Computed values

* AgZn₂InSe₃S (space group #1): hybrid DFT (HSE06) calculated least direct gap 1.57 eV
* Ca₂RuO₅ (space group #19): DFT (r2SCAN) calculated least direct gap 0.26 eV
* ZnNi4O8 (space group R-3m): hybrid DFT (HSE06) calculated least direct gap 1.57 eV, density 5.19 g/cm³, energy above competing phases 190 meV/atom
* ZrMoO5 (space group P21/c): r2SCAN+rVV10 calculated least direct gap 2.76 eV
* Sr2Cu3FeO5 (space group Cmcm): r2SCAN+U calculated least direct gap 1.25 eV
* Cd₂Sc₂O₅ (space group #12): DFT (r2SCAN) calculated least direct gap 1.69 eV
* Ru2OBr2Cl4 (space group Cm): hybrid DFT (HSE06) calculated least direct gap 1.26 eV
* NaCaGd2Y3O5Br2Cl4 (space group Cm): hybrid DFT (HSE06) calculated least direct gap 0.90 eV
* Ge₂Te₃ (space group #162): r2SCAN+rVV10 calculated least direct gap 0.57 eV
* In(NO2)3 (space group R-3): hybrid DFT (HSE06) calculated least direct gap 3.76 eV
* LuScAl₂O₆ (space group #26): DFT (r2SCAN) calculated least direct gap 5.09 eV
* Cs2ZnSi (space group Cmcm): hybrid DFT (HSE06) calculated least direct gap 1.03 eV, calculated band gap with spin-orbit coupling 1.03 eV
* ZrSn₂O₄ (space group #14): hybrid DFT (HSE06) calculated least direct gap 2.59 eV, calculated band gap with spin-orbit coupling 2.53 eV
* MnAlO3 (space group Pnma): hybrid DFT (HSE06) calculated least direct gap 3.42 eV, density 4.46 g/cm³, energy above competing phases 40 meV/atom
* GdAlO3 perovskite (space group Pnma): hybrid DFT (HSE06) calculated least direct gap 6.83 eV [measured: optical gap 7.08 eV (host exciton energy)]
* Be₇Si₂O₁₁ (space group #4): hybrid DFT (HSE06) calculated least direct gap 8.06 eV